DFT results

[r²SCAN] Zr₂Sn₃O₁₀ [No. 65]: m_h* (harmonic average over directions) = 1.757 mₑ
[GGA-PBE] HfZrTi₂O₈ [No. 21], -1.5% [010] uniaxial strain: cell volume per atom = 13 Å³ per atom
[PET-OMat-S (machine-learned potential)] Ti₂Co₃Al₃ [No. 115] (remark: without LO-TO splitting): highest Γ-point phonon frequency = 421 cm⁻¹
[GGA-PBEsol] rock-salt vanadium monoxide: length of lattice vector a = 4.191 angstrom, density = 6.042 g cm⁻³, average nearest-neighbor distance = 2.095 angstrom, shortest V–neighbor distance in the first coordination shell = 2.095 angstrom, maximum first-shell bond length around vanadium = 2.095 angstrom [measured: a = 4.093 Å (rock-salt), density = 5.6 g/cm³]
[WC] MgGeN₂ (magnesium germanium nitride) [No. 156], +1.6% [0001] uniaxial strain (remark: doubtful: it includes the strain energy of another functional's geometry): strain-induced change in total energy = 4.777 meV per atom
[r²SCAN] rock-salt hafnium nitride: stiffness matrix element C44 = 127.3 GPa, Poisson's ratio (Voigt–Reuss–Hill average) = 0.259, polycrystalline longitudinal elastic wave velocity v_l = 6.090 km s⁻¹, isotropic aggregate V_S = 3.475 km s⁻¹, Debye temperature (elastic) = 509.8 K [measured: C44 = 150 GPa (295 K, neutron scattering), Poisson's ratio = 0.25 (cubic), Debye temperature = 421 K (B1, calorimetric, computed per mole of metal atoms only, low-temperature specific heat)]
[GGA-PBEsol] LiTaO3 [R-3c]: density = 7.367 g cm⁻³, average nearest-neighbor distance = 1.973 angstrom, length of lattice vector a = 5.190 angstrom, cell length c = 13.68 angstrom, mean distance d_avg of the 6 nearest atoms from the Ta site = 1.983 angstrom [measured: a = 5.22, c = 13.763 Å (trigonal); LiTaO3 (R3c): density = 7.454 g/cm³]
[r²SCAN] Nb2Pb4C3Ge3 [P3m1]: cell volume per atom = 22 Å³ per atom
[SevenNet-l3i5 (machine-learned potential)] hcp Cu [P63/mmc]: energy relative to fcc = -0.29 meV per atom
[r²SCAN] Cs2AgBiF6 [Fm-3m]: electron effective mass m* = 0.74 mₑ
[r²SCAN] MgZnO2 [P3m1]: min. optical phonon freq. at Γ (imag. as negative) = 78.70 cm⁻¹, one-third of the trace of the high-frequency dielectric tensor = 3.743, directionally averaged long-wavelength refractive index = 1.935, double refraction (n_e − n_o) = -0.026
[HSE06@PBE] GaInO₃ [No. 155], -0.75% [0001] uniaxial strain: calculated min. direct gap = 3.413 eV [measured: unstrained GaInO3 (β-Ga2O3 type, C2/m): band gap = 3.3 eV (approximate)]